Computed values

- SnC in R3m, #160, +1.5% biaxial strain parallel to (0001): hybrid DFT (HSE06) calculated band gap 1.28 eV
- SmNiCu4Al7 in Imm2, #44: DFT (PBE) volume 15.0 Å³/atom
- AuSbSn2 in P-3m1, #164: DFT (PBEsol) formation energy -0.07 eV/atom
- InAlSb2 in Cm, -0.5% biaxial strain in the (100) plane: LDA (VWN) density of states within about 0.2 eV of the Fermi level 0.441 states/eV per atom
- Ga2AlP2As in Imm2, #44: PBE+D3(BJ) (remark: doubtful) electron effective mass 0.35 m_e
- MoAl in Cmmm, #65: PET-OMat-S (machine-learned potential) lowest optical phonon at the zone centre (negative if imaginary) 64.11 cm⁻¹
- Hf3TiAl2C2 in P3m1, #156, +1.5% (10-10) biaxial strain, out-of-plane dimension fixed: PET-MAD-S 1.6 (machine-learned potential) energy relative to the unstrained cell 7.151 meV/atom, mean in-plane stress, positive in tension 4.693 GPa
- rock-salt TiN in Fm-3m: DFT (PBEsol) density of states within about 0.2 eV of the Fermi level 0.403 states/eV per atom, shear modulus (Hill average) 199.4 GPa, Young's modulus (Hill average) 489.9 GPa, elastic constant C11 640.1 GPa, elastic constant C12 131.1 GPa, elastic constant C44 169.2 GPa [measured: shear modulus = 176.2 GPa, Young's modulus = 440 GPa, C11 = 625 GPa (cubic), C12 = 171 GPa (cubic), C44 = 163 GPa (cubic)]
- MnZnSeTe in P3m1, #156: PET-OMat-S (machine-learned potential) (remark: not the ground state) lowest optical phonon at the zone centre (negative if imaginary) 52.75 cm⁻¹
- Zn2HfZrO6 in P4/mmm, #123: DFT (r2SCAN) formation energy -2.10 eV/atom
- La2NiO4 in Fmmm, #69: DFT (PBE) longest distance from La to its first shell of neighbours 2.800 Å
- ZrNBr, sheet, -2% in-plane biaxial strain: HSE06@PBE ionization potential 6.85 eV
- Sr2NbZrO6 in P4/mmm, #123: DFT (PBE) density 5.409 g/cm³, mean distance to the nearest neighbour 2.215 Å, lattice constant a 4.117 Å, lattice constant c 8.249 Å, mean distance from the Nb site to its 6 nearest neighbours 2.045 Å
- cubic SrTiO3 in Pm-3m, -1% uniaxial strain along [110]: PET-MAD-S 1.6 (machine-learned potential) volume 11.9 Å³/atom [measured: unstrained SrTiO3 (Pm-3m): volume = 11.91 Å³/atom (diffraction)]
- Ga2SbPAs2 in I-4m2, #119: PW91 (remark: doubtful: it includes the strain energy of another functional's geometry) formation energy -0.02 eV/atom
- In2PAs in P-4m2, #115, +3% axial strain in the [100] direction: hybrid DFT (HSE06) calculated smallest direct gap 0.317 eV